| Compound | Symmetry | System | Functional | Remark | Result | observed |
|---|---|---|---|---|---|---|
| lanthanum lutetium sulfide (LaLu₃S₈) | P1 | - | DFT-PBEsol | - | ΔHf -1.75 eV/atom | - |
| L11 PtPd | - | - | DFT-HSE06 | doubtful: it includes the strain energy of another functional's geometry | ΔHf -0.04 eV/atom | - |
| CdGaAlSeS₂Te | P1 | - | DFT-PBEsol | - | directionally averaged hole effective mass (harmonic mean) 0.361 m0; Voigt–Reuss–Hill shear modulus 20.33 GPa; Hill-averaged Young's modulus 51.77 GPa; Voigt-Reuss-Hill Poisson ratio ν_VRH 0.274; aggregate compressional wave velocity VP 3.802 km/s | - |
| MgRuIn | Pmmm | - | PET-OMat-S (machine-learned potential) | - | ΔHf -0.04 eV/atom | - |
| Ba2SrIn2As4 | C2/m | - | SOGGA | - | ΔHf -0.82 eV/atom | - |
| sodium copper vanadium selenide (NaCu₂VSe₄) | P4̄2m | - | HISS+SOC | - | calculated direct band gap 2.233 eV; Voigt–Reuss–Hill shear modulus 5.88 GPa; Hill-averaged Young's modulus 16.01 GPa; C11 51.31 GPa; C12 9.47 GPa; C13 5.92 GPa | - |
| BaAlGaSe4 | Ama2 | - | DFT-HSE06 | - | calculated direct band gap 3.513 eV | - |
| zirconium selenide (ZrSe₅) | Cmcm | -2.4% uniaxial strain along [001] | r2SCAN+D3(BJ) | - | average volume per atom 25.8 Å^3/atom | - |
| Cd4S3Se | I4/mmm | +1% uniaxial strain along [100] | r2SCAN-L | - | average volume per atom 21.2 Å^3/atom | - |
| germanium tetrafluoride | I4̄3m | - | r2SCAN+D3(BJ) | - | average volume per atom 15.1 Å^3/atom | volume = 16.50 Å³/atom (diffraction) |
| ZnGaN2 | P-4m2 | - | DFT-HSE06 | doubtful: the cell and its end members may not have kept one structure | excess enthalpy over a mechanical mixture of F4̄3m ZnN and F4̄3m GaN 3.761 meV per atom | - |
| HgZnPb2As4 | I-4 | - | DFT-r2SCAN | - | volumetric mass density 7.176 g/cm³; average nearest-neighbor distance 2.560 angstrom; lattice parameter along the a axis 6.080 angstrom; cell length c 12.27 angstrom; ⟨dNN⟩ (Hg site, 4-fold coordination) 2.644 angstrom | - |
| Ti | P6/mmm | -1.2% uniaxial strain along [1-100] | DFT-HSE06 | - | average volume per atom 16.8 Å^3/atom | unstrained Ti (P63/mmc): volume = 17.66 Å³/atom (diffraction) |
| CaRhO6Cl | P312 | - | DFT-PBEsol | - | directionally averaged hole effective mass (harmonic mean) 1.560 m0; Voigt–Reuss–Hill shear modulus 58.09 GPa; Hill-averaged Young's modulus 147.5 GPa; C11 255.4 GPa; C12 106.8 GPa | - |
| InAl3N2P2 | P3m1 | - | DFT-r2SCAN | without LO-TO splitting | highest phonon wavenumber at q = 0 (without LO–TO splitting) 707 1/cm | - |
| BiIn₂SbTe₆ | Cm | +6.75% shear strain between [100] and [010] | DFT (LDA) | - | calculated band gap 0.00 eV | - |